[LDA] Ba2ZrSnO6 (Fm-3m), at 6 GPa: calculated minimum direct band gap = 4.455 eV [measured: BaZr0.5Sn0.5O3 (alloy, Pm-3m) at ambient pressure: band gap 4.2 eV (UV-vis diffuse reflectance at room temperature)]
[PBEsol] GeSi3O8 (Cmmm): E_f = -2.55 eV atom⁻¹